HSE06 predicts that PtPdSe2S2 (P2_1, no. 4) (+3% uniaxial strain along [100], other dimensions held) has a calculated E_g (direct) of 1.648 eV.
PBE0 predicts that Al3NAs2 (P3m1, no. 156) (remark: doubtful: the run may have ended in a false, metastable or unconverged electronic or spin state) has a calculated E_g (direct) of 0.385 eV.
PBE0@PBE predicts that zirconium oxide (ZrO2) (Pca2_1, no. 29) (-0.5% biaxial strain in the (001) plane) has a calculated E_g (direct) of 6.767 eV. Measurements on unstrained ZrO2 (monoclinic, P21/c) find a smallest direct gap of 5.3 eV (electron energy loss spectroscopy).
HSE06 gives BaMgMoWO8 (I-4, no. 82) a calculated E_g (direct) of 4.705 eV.
r2SCAN predicts that ordered ZnSn0.5Ge0.5O3 (R3, no. 146) (-4.5% biaxial strain in the (0001) plane) has a calculated E_g (direct) of 1.862 eV.
WC gives vacancy-ordered double perovskite cesium hexachlorotellurate (Fm-3m, no. 225) (at 1 GPa) a calculated E_g (direct) of 2.709 eV.
HSE06@PBE predicts that ordered Ge0.25Si0.75 (C2/m, no. 12) (+1.5% uniaxial strain along [100], other dimensions held) has a calculated E_g (direct) of 1.398 eV.
HSE06@PBE predicts that SnGeS2 (Pmn21) has a calculated E_g (direct) of 1.679 eV.